DFT results

compound; symmetry; case; theory; remark; result; observed
Ta2Ba4O9; P6_3/m, no. 176; -2.4% uniaxial strain along [1-100]; LC-ωPBE; -; calculated electronic band gap 10.89 eV; -
Mg2AgO6I; R3; -; DFT-r2SCAN; -; "photon energy at which the absorption coefficient reaches 10 μm⁻¹ 4.261 eV; power reflection coefficient at 589 nm 12.09 %; real part of the complex refractive index at 589 nm 2.062; Im(ñ) at 589 nm 0.083; real part of the complex refractive index at 193 nm 2.016; Im(ñ) at 193 nm 0.395"; -
Pd3TaSi5; Imm2, no. 44; -; DFT (LDA); doubtful: it includes the strain energy of another functional's geometry; ΔHf -0.22 eV atom⁻¹; -
Sr4CuAuBi2; P4/mmm; -; DFT-r2SCAN; -; "modulus of rigidity (Hill average) 21.62 GPa; Hill-averaged Young's modulus 54.26 GPa; elastic modulus C11 64.74 GPa; elastic modulus C12 30.65 GPa; elastic modulus C13 15.88 GPa"; -
Mn6CrTi5; Immm, no. 71; at 5 GPa; DFT-PBEsol; -; calculated electronic band gap 0.00 eV; -
TiGeSe; P4/nmm; -; optB86b-vdW; -; calculated electronic band gap 0.00 eV; -
copper metavanadate; P-1, no. 2; -1% uniaxial strain along [001]; DFT-HSE06; -; highest spin magnetic moment among all atomic sites 0.768 μ_B; unstrained CuV2O6 (triclinic, P-1): ordered moment 0.72 μB (for Cu, 0 K, powder neutron diffraction with NMR extrapolation)
RuCr3Nb2; R-3m, no. 166; -; DFT-HSE06; -; density of states within about 0.2 eV of the Fermi energy 0.729 states/eV per atom; -
C2H8FN4O4P; Cc, no. 9; -0.5% uniaxial strain along [001]; SevenNet-0+D3(BJ) (machine-learned potential); -; volume 9.2 A^3/atom; unstrained C2H8FN4O4P (Cc): volume 9.40 Å³/atom (120 K, diffraction)
SnCdCu2O4; C2, no. 5; -; r2SCAN+rVV10; -; magnetic moment per atom 0.00 μ_B/atom; -
K4LiCuAsSb; Cm; -; LC-ωPBE; -; calculated electronic band gap 5.71 eV; -
Sn4Pd; Ccce, no. 68; +3% biaxial strain in the (001) plane, other dimensions held; DFT-r2SCAN; doubtful; "density of states within about 0.2 eV of the Fermi energy 0.402 states/eV per atom; energy relative to the unstrained structure 17.09 meV per atom"; -
PdN2F14; I4/m, no. 87; +4.5% biaxial strain in the (001) plane; DFT (LDA); -; volume 10.9 A^3/atom; -
LaRbSe2; R-3m, no. 166; on the lattice of RbLaS2; DFT-HSE06; -; compression modulus 54 GPa; -
AuCa2Ge2; C2/m, no. 12; -; MACE-MPA-0 (machine-learned potential); -; volume 23.2 A^3/atom; -
Al2CuIr; Cmme, no. 67; at 1.5 GPa; SevenNet-0 (machine-learned potential); -; volume 13.5 A^3/atom; -
Fe2GaC; P-6m2; -2% biaxial strain in the (10-10) plane; DFT-r2SCAN; doubtful; magnetic moment per atom 0.00 μ_B/atom; -
Ta2Se; P4/nmm, no. 129; -1% biaxial strain in the (001) plane; rVV10; -; "density of states within about 0.2 eV of the Fermi energy 0.742 states/eV per atom; energy relative to the unstrained structure 3.726 meV per atom; average in-plane normal stress (+ tensile, − compressive) -2.933 GPa"; -
Fe2RuSr3O9; P-3m1, no. 164; +1% biaxial strain in the (11-20) plane; GAM; -; magnetic moment per atom 0.76 μ_B/atom; -
Ir3Co3Cr2; Fmmm, no. 69; +2.25% uniaxial strain along [100], other dimensions held; SOGGA; doubtful; magnetic moment per atom 0.03 μ_B/atom; -
Cu2Gd; Imma, no. 74; -; DFT-PBEsol; -; volume 17.4 A^3/atom; -
Mo3V5; P4/mmm, no. 123; +2.4% uniaxial strain along [001]; DFT-r2SCAN; -; average lateral strain -0.757 %; -
AlAgNiTi; F-43m, no. 216; -; PET-OMat-S (machine-learned potential); -; volume 14.7 A^3/atom; -
Y4PdPtN4; Cmmm; -; DFT-HSE06; -; density of states within about 0.2 eV of the Fermi energy 0.016 states/eV per atom; -